Calculated properties

1. 2H delafossite AgInO₂, -2% equibiaxial strain in (0001): r2SCAN (remark: doubtful: the differences between the cells may be largely numerical noise or rounding) electron effective mass 0.30 electron masses
2. monoclinic Ge₂Se₃Sn [Cm, #8], -0.8% equibiaxial strain in (001): PBE energy relative to the unstrained cell 0.711 meV/atom, mean in-plane stress, positive in tension -0.409 GPa
3. rhombohedral BrHg₂Sb [R3m, #160]: PBE+D3(BJ) calculated band gap 0.0 eV
4. monoclinic AuS₂Sb [C2/m, #12], pressure: 4 GPa: LDA density of states at the Fermi level 0.240 states/eV per atom
5. MnFeGe [P63/mmc], -1% biaxial strain in the (0001) plane: LAK density of states within about 0.2 eV of the Fermi level 0.990 states/eV per atom, spin polarisation near the Fermi level -67.31 %, largest spin moment on one atom 3.277 μB
6. cubic AgNaO [F-43m, #216]: PBE volume 15 Å³ per atom; vs measured: AgNaO (I-4m2): volume 17.37 Å³/atom (diffraction)
7. α-NaS, pressure: 2 GPa: LDA calculated band gap 0.5 eV
8. hexagonal CsLuS₂ [P6₃/mmc, #194], +3% equibiaxial strain in (0001): PW91 volume 29 Å³ per atom
9. cubic Ba₂BiO₆Ta [Fm-3m, #225]: HSE06@PBE calculated band gap 3.9 eV; vs measured: Ba2BiO6Ta (R-3): band gap 3.2 eV (film, 40 nm, optical absorption)
10. TiTaRe2 [Pmmm]: PBEsol volume 15 Å³ per atom
11. cubic AcH₂ [Fm-3m, #225], -2.25% [111] uniaxial strain: PBEsol calculated band gap 0.0 eV
12. delafossite LaCuO2 [R-3m]: PBE volume 18 Å³ per atom; vs measured: volume 18.10 Å³/atom (diffraction)
13. rhombohedral As₂PbSi [R3m, #160]: PBE+D3(BJ) volume 28 Å³ per atom
14. trigonal COSnSr [P3m1, #156]: HSE06 calculated band gap 1.2 eV
15. orthorhombic LiNa₂S₃ [Amm2, #38], -1% equibiaxial strain in (001): SevenNet-l3i5 (machine-learned potential) energy relative to the unstrained cell 0.662 meV/atom, mean in-plane stress, positive in tension -0.509 GPa
16. InGaP2 [Cm], -0.75% uniaxial strain along [100]: r2SCAN+D4 hole mass (harmonic mean over directions) 0.228 m_e